With r²SCAN, we obtain for Cd3SnS2Te2 [P4/mmm] (at 1 GPa) a density of electronic states g(E) within roughly 0.2 eV on either side of the Fermi level of 0.137 states/eV per atom. Calculations on AlCoTi4N2 [P-6m2] (uniaxial strain ε = -1.5% along [0001]) with PET-OMAD-S (machine-learned potential) yield a cell volume per atom of 11.9 Å³ per atom. With HSE06, we obtain for HfGeSi2N4O2 [P1] (cell parameters taken from TiGeSi2N4O2) a calculated Eg (direct) of 5.245 eV. With HSE06@PBE, we obtain for SiC [P3m1] a calculated E_gap of 2.69 eV. In experiments on SiC (hexagonal, P63mc), the band gap is 3.26 eV. With PET-OMAD-S+D3(BJ) (machine-learned potential), we obtain for CuAu-I-type Ga2AsSb (cell parameters taken from Al2AsSb) a Hill shear modulus of 33.61 GPa, a Young's modulus (Voigt–Reuss–Hill average) of 83.67 GPa, an elastic stiffness c11 of 103.6 GPa, an elastic stiffness c12 of 18.82 GPa, an elastic stiffness c13 of 40.42 GPa and an elastic stiffness c33 of 85.01 GPa. With PET-OMat-S (machine-learned potential), we obtain for Rb3SbSe4 [I-42m] (remark: without LO-TO splitting) a highest phonon wavenumber at q = 0 (without LO–TO splitting) of 239 1/cm. Calculations on PtGe2 [Cmce] with revTPSS yield a density of electronic states g(E) within roughly 0.4 eV on either side of the Fermi level of 0.319 states/eV per atom. With PBEsol, we obtain for ZrLu [Cm] a unit-cell parameter a of 11.93 Å, a lattice parameter b of 3.294 Å, a c-axis lattice parameter of 11.48 Å, a ρ of 8.982 g/cm3, an average nearest-neighbor distance of 3.155 Å and a conventional unit-cell parameter β of 119.2 degrees. With PBE, we obtain for Li [Fm-3m] a density of electronic states g(E) within roughly 0.2 eV on either side of the Fermi level of 0.496 states/eV per atom, a mean carrier speed at the Fermi energy of 7.968 10⁵ m/s, an orientationally averaged unscreened plasma frequency of 6.650 eV and a ρ × λ (directional average) of 9.380 10⁻¹⁶ Ω m². Experimentally, Li (Im-3m) has a plasma energy of 6.4 eV (by fitting optical data). Calculations on Au with PBE yield a density of electronic states g(E) within roughly 0.2 eV on either side of the Fermi level of 0.293 states/eV per atom, a mean carrier speed at the Fermi energy of 13.28 10⁵ m/s, a Hill shear modulus of 19.41 GPa, a Young's modulus (Voigt–Reuss–Hill average) of 55.63 GPa, an elastic stiffness c11 of 153.5 GPa and an elastic stiffness c12 of 131.0 GPa. As measured, it has a shear modulus of 27 GPa (polycrystal, pure, annealed), a Young's modulus of 78.5 GPa (fcc, hard-drawn metal), a C11 of 192.5 GPa (single crystal, 300 K) and a C12 of 163 GPa (fcc, 298 K). With PBE+D3(BJ), we obtain for MoSSe [P-6m2] a cell volume per atom of 18.4 Å³ per atom. Calculations on In2CdSe4 [C2] with PBE yield an energy per atom referenced to the I-42m atomic arrangement of -2.860 meV/atom. Calculations on Cd3SeTe2 [I-4m2] (biaxially strained by -0.8% in the (001) plane) with PBEsol yield a cell volume per atom of 32.0 Å³ per atom. With PBE, we obtain for Al3Os2 [I4/mmm] a ρ of 10.98 g/cm3, an average nearest-neighbor distance of 2.580 Å, a unit-cell parameter a of 3.129 Å, a c-axis lattice parameter of 14.26 Å and a mean bond length between the Os site and its 14 nearest neighbours of 2.809 Å. Experiment gives it a = 3.106, c = 14.184 Å. With AM05+U, we obtain for GaCuSSe [Cc] (biaxially strained by -2.4% in the (100) plane) a cell volume per atom of 19.3 Å³ per atom. With PBE, we obtain for a sheet of Al4N3Cl3 (cell parameters taken from Ga4N3Cl3) an orientationally averaged effective hole mass (harmonic average) of 2.295 m_0. With HSE06, we obtain for AlGaAsSb [P3m1] (biaxially strained by +2% in the (0001) plane) a calculated Eg (direct) of 0.874 eV. Calculations on Ni3PSn2Cl [R3m] (uniaxial strain ε = +2% along [11-20]) with vdW-DF-C09 yield a density of electronic states g(E) within roughly 0.2 eV on either side of the Fermi level of 0.503 states/eV per atom. Calculations on AuNaCs2Cl6 [I4/mmm] (biaxially strained by +1.2% in the (110) plane) with HSE06@PBE yield a calculated E_gap of 2.23 eV. With LDA, we obtain for Sn4Cu3Au [C2] (biaxially strained by +0.5% in the (001) plane) a density of electronic states g(E) within roughly 0.4 eV on either side of the Fermi level of 0.318 states/eV per atom, a strain energy per atom of 0.490 meV/atom and a ⟨σ∥⟩ (tension positive) of 0.757 GPa. With PBEsol, we obtain for W2C [Pbcn] a distance from W to its farthest first-shell neighbor of 2.113 Å. Calculations on Ti2ScKO6 [Amm2] with SevenNet-l3i5 (machine-learned potential) yield a cell volume per atom of 12.4 Å³ per atom. Calculations on Ti3MoN2 [Imm2] (-1.5% uniaxial strain along [001]) with r²SCAN yield a cell volume per atom of 12.4 Å³ per atom. Calculations on Ni3Co [P4/mmm] with EAM (force field) yield a cell volume per atom of 11.1 Å³ per atom. Calculations on Ge3N4 [I-43d] with PBE yield a calculated Eg (direct) of 1.939 eV. Calculations on TaAlMg2O6 [Fm-3m] with PBEsol (remark: doubtful) yield an orientationally averaged effective hole mass (harmonic average) of 1.390 m_0. With GFN1-xTB (tight binding), we obtain for wurtzite AlAs (cell parameters taken from GaAs) a B0 of 33 GPa. When unstrained AlAs (zincblende, F-43m) is measured, the bulk modulus is 77 GPa. With PBE, we obtain for InGaAlP3 [P3m1] a calculated Eg (direct) of 1.196 eV. With PBE, we obtain for Ga2Ni9Mn [P4/mmm] a unit-cell parameter a of 3.577 Å and a c-axis lattice parameter of 10.62 Å. With PBEsol, we obtain for Al3PAs2 [P3m1] (cell parameters taken from Ga3PAs2) a calculated E_gap of 1.32 eV. Calculations on Te4Se5 [P1] (biaxially strained by -1.5% in the (100) plane) with PBEsol yield a cell volume per atom of 27.2 Å³ per atom. Calculations on Ga4TeSeS2 [P3m1] with rVV10 yield an enthalpy of formation of -0.55 eV atom⁻¹.